When palladium ruthenium nickel germanide (Pd$_2$RuNiGe$_2$) (P$\bar{6}$m2) is calculated with MACE-MPA-0 (machine-learned potential), the energy of formation is -0.24 eV/atom. When BiSbSe$_2$Te (R3m) (under biaxial strain of +2.4% in the (0001) plane) is calculated with r2SCAN+D3(BJ), the calculated smallest direct gap is 0.478 eV. In the lab, unstrained BiSbSe2Te (tetradymite solid solution, R-3m) shows a band gap of 0.3 eV (77 K, scanning tunneling spectroscopy). We ran MACE-MPA-0 (machine-learned potential) on Sc$_3$BSn (Pm$\bar{3}$m) and found that its energy of formation is -0.59 eV/atom. We ran PBE on SiC (P3m1) and found that its energy relative to the P63mc structure is 0.97 meV/atom. We ran r2SCAN+D3(BJ) on trigonal Se (P3221) (at 1.5 GPa) and found that its volume is 24.7 Å³/atom. In experiments on Se (P3221) at ambient pressure, the volume is 27.10 Å³/atom (diffraction). We ran PBE on wurtzite ZnO (P6$_3$mc) and found that its volume is 12.3 Å³/atom. In experiments on ZnO (P63mc), the volume is 11.90 Å³/atom (293 K, diffraction). When sodium gold telluride (NaAuTe) (P4/nmm) is calculated with PET-OMAD-S (machine-learned potential) (remark: without LO-TO splitting), the top optical phonon is 155 cm-1. We ran PBE on hexagonal Pd$_2$Ge (under biaxial strain of +1.5% in the (0001) plane) and found that its density of states within about 0.2 eV of the Fermi level is 0.236 states/eV per atom, its energy relative to the unstrained cell is 1.452 meV/atom and its mean in-plane stress, positive in tension is 0.828 GPa. We ran r2SCAN on HfSi$_2$O$_6$ (C2) and found that its calculated band gap is 5.59 eV. When hafnium titanium vanadium oxide (HfTiV$_2$O$_8$) (C222) (under biaxial strain of -0.5% in the (010) plane) is calculated with PBE, the net moment is 0.17 μB/atom. We ran MACE-MPA-0 (machine-learned potential) on scandium niobium carbide (ScNbC$_2$) (R$\bar{3}$m) (under biaxial strain of -0.5% in the (0001) plane) and found that its volume is 11.9 Å³/atom. We ran PBE+D3(BJ) on zinc selenide (ZnSe) (P4/nmm) (under biaxial strain of +3% in the (001) plane) (remark: doubtful) and found that its static permittivity is 14.6. In experiments on unstrained ZnSe (zincblende, F-43m), the static permittivity is 9.2. We ran r2SCAN on ordered ZnS$_{0.625}$Se$_{0.375}$ (P3m1) (under biaxial strain of -2% in the (0001) plane) and found that its hole mass (harmonic mean over directions) is 0.444 m_e, its energy relative to the unstrained cell is 8.466 meV/atom and its mean in-plane stress, positive in tension is -3.234 GPa. We ran LDA on BaCdPF (P4/nmm) (+3% biaxial strain in the (001) plane) and found that its lattice constant a is 4.380 Å, its lattice constant c is 8.887 Å, its density is 5.837 g/cm³, its mean distance to the nearest neighbour is 2.640 Å, its shortest distance from Cd to its first shell of neighbours is 2.686 Å and its longest distance from Cd to its first shell of neighbours is 3.097 Å. Experiment gives unstrained BaCdPF (P4/nmm) a = 4.33 Å (powder). When KAs$_4$O$_6$I (P6/mmm) is calculated with PBE, the lattice constant a is 5.366 Å, the lattice constant c is 9.598 Å, the density is 3.897 g/cm³, the mean distance to the nearest neighbour is 2.112 Å, the shortest distance from As to its first shell of neighbours is 1.842 Å and the longest distance from As to its first shell of neighbours is 1.842 Å. Experimentally, KAs4O6I (P6/mmm) has a = 5.281, c = 9.169 Å (diffraction). When lead strontium tin oxide (PbSrSn$_2$O$_6$) (I$\bar{4}$2m) is calculated with PBE, the energy of formation is -1.77 eV/atom. When InGa3Se3S (P3m1) (at 4.5 GPa) is calculated with PBEsol+D3(BJ), the hole mass (harmonic mean over directions) is 0.213 m_e. We ran PBE on intermetallic CuAl$_7$ (C2/m) (3 GPa) and found that its density of states within about 0.2 eV of the Fermi level is 0.366 states/eV per atom. When tantalum titanium carbide (Ta$_3$TiC$_4$) (Cmmm) is calculated with PBEsol, the density is 12.37 g/cm³, the mean distance to the nearest neighbour is 2.198 Å, the lattice constant a is 6.233 Å, the lattice constant b is 8.822 Å, the lattice constant c is 3.120 Å and the mean distance from the Ti site to its 6 nearest neighbours is 2.191 Å. We ran PET-OMAD-S (machine-learned potential) on lutetium indium nitride (LuInN$_2$) (P3m1) and found that its volume is 15.8 Å³/atom. When a 2D slab of lead bismuth selenide (PbBi$_2$Se$_4$) (in-plane uniaxial ε = +3%, ⊥ shortest lattice translation, other dimensions kept constant) is calculated with HSE06@PBE, the ionization energy is 6.30 eV. We ran PBEsol on intermetallic La$_3$Ir$_8$Ag (R3m) (under biaxial strain of -0.75% in the (0001) plane) and found that its calculated band gap is 0.00 eV. We ran PBE on niobium oxide (Nb$_2$O$_5$) (Pbam) (under biaxial strain of +0.75% in the (001) plane) and found that its longest distance from Nb to its first shell of neighbours is 2.119 Å and its strain normal to the (001) plane is 0.268 %. When intermetallic Fe$_3$Pb (Fm$\bar{3}$m) is calculated with PBE, the energy of formation is 0.43 eV/atom. When ordered AlSb$_{0.25}$P$_{0.75}$ (P$\bar{4}$3m) (+1% uniaxial strain parallel to [001]) is calculated with GW (G0W0@PBE), the calculated band gap is 1.15 eV. When CrPC (R$\bar{3}$m) is calculated with rev-vdW-DF2, the volume is 10.9 Å³/atom. We ran PBE on indium gallium aluminum sulfide (In$_2$GaAlS$_6$) (P$\bar{6}$m2) (1 GPa) and found that its lattice constant a is 3.989 Å, its lattice constant c is 15.40 Å, its density is 4.057 g/cm³, its mean distance to the nearest neighbour is 2.452 Å, its shortest distance from In to its first shell of neighbours is 2.672 Å and its longest distance from In to its first shell of neighbours is 2.678 Å. We ran PBEsol on AlBN$_2$ (P3m1) (under biaxial strain of -2.4% in the (0001) plane) and found that its static permittivity is 9.6. When ordered Mg$_{0.5}$Cd$_{0.5}$S (R$\bar{3}$m) (12 GPa) is calculated with PBE+D3(BJ), the volume is 16.5 Å³/atom. When yttrium scandium gallium nitride (YScGa$_4$N$_6$) (Cm) is calculated with rev-vdW-DF2 (remark: doubtful), the hole mass (harmonic mean over directions) is 1.481 m_e. We ran WC on ruthenium silicide (Ru$_7$Si$_4$) (P$\bar{6}$m2) and found that its density of states within about 0.4 eV of the Fermi level is 0.984 states/eV per atom. We ran PBE+U on GdReO$_4$Cl (P$\bar{1}$) and found that its calculated gap between filled and empty bands at the mesh's k-points, which can be wider than the band gap (0 if under 0.1 eV) is 0.17 eV.